{"formula": "Pr-Mg-Rh compound PrMg2Rh", "sg": "Cmcm", "xc": "r²SCAN", "formation enthalpy [eV/atom]": -0.45}
{"formula": "Sc3SbO", "sg": "Pm-3m", "case": "(100) facet", "xc": "r²SCAN+rVV10", "surface energy γ [J/m^2]": 0.97}
{"formula": "Pd2HfIn", "sg": "Fm-3m", "xc": "r²SCAN", "shear modulus G [GPa]": 38.6, "Young's modulus E [GPa]": 107}
{"formula": "cubic perovskite SrMnO3", "xc": "r²SCAN+U", "cell volume per atom [Å^3/atom]": 11.0, "expt.": "SrMnO3 (P63/mmc): volume 11.64 Å³/atom (diffraction)"}
{"formula": "Pd-Bi compound PdBi", "sg": "P6_3/mmc", "case": "(10-12) facet", "xc": "r²SCAN", "work function Φ [eV]": 4.45}
{"formula": "tetragonal TiSnO3", "xc": "HSE06", "cell volume per atom [Å^3/atom]": 13.5}
{"formula": "Al2CS", "sg": "P-3m1", "xc": "r²SCAN", "r2SCAN-calculated ε_inf": 5.14}
{"formula": "Sr2Bi4Ti5O18", "sg": "P1", "xc": "HSE06", "formation enthalpy [eV/atom]": -2.52}